Computed values

Si2BAs in I-42d, (001) surface, ending in 2 Si over BAs, from the bulk band edges by DFT-r2SCAN -> electron affinity 4.79 eV
PbSb2O6-type SrSb2O6 in P-31m, (10-11) surface, ending in O over O and Sb, from the bulk band edges by DFT-r2SCAN -> electron affinity 4.19 eV
CaGeO3 perovskite(100) surface in Pnma, #62, terminated by 2 O over Ca, from the bulk band edges by DFT-r2SCAN -> electron affinity 4.29 eV
monoclinic Cu2CdSiTeSe3(110) surface in Cm, #8, terminated by half a plane of Cd over Se, from the bulk band edges by DFT-r2SCAN -> electron affinity 4.31 eV
NaMgAs in P4/nmm, (100) surface, ending in half a plane of NaMgAs over NaMgAs, from the bulk band edges by DFT-HSE06 -> electron affinity 2.69 eV
tetragonal In2AsP(112) surface in P-4m2, #115, terminated by In2AsP over In2AsP, from the bulk band edges by r²SCAN+rVV10 -> electron affinity 4.65 eV
triclinic TiSn4O10(112) surface in P-1, #2, terminated by 5 O over Ti2Sn8O10, from the bulk band edges by DFT-HSE06 -> electron affinity 4.97 eV
orthorhombic BaZn(CN2)2(001) surface in Pbca, #61, terminated by N over C, from the bulk band edges by DFT-r2SCAN -> electron affinity 2.16 eV
orthorhombic Hf2ZrN4(001) surface in Cmcm, #63, terminated by half a plane of ZrN over N, from the bulk band edges by DFT-HSE06 -> electron affinity 4.73 eV
cubic SrTiO3 in Pm-3m, (100) surface, ending in half a plane of TiO2 over SrO, from the bulk band edges by DFT-r2SCAN -> electron affinity 3.57 eV; vs observed: SrTiO3 (perovskite, Pm-3m): electron affinity 4.1 eV (single crystal)
rhombohedral Sr2BiIrO6(11-20) surface in R-3, #148, terminated by O over O and O, from the bulk band edges by DFT-HSE06 -> electron affinity 4.01 eV
Al2(B3O7)(OH) in Pnma, (011) surface, ending in Al over H, from the bulk band edges by DFT-HSE06 -> electron affinity 2.32 eV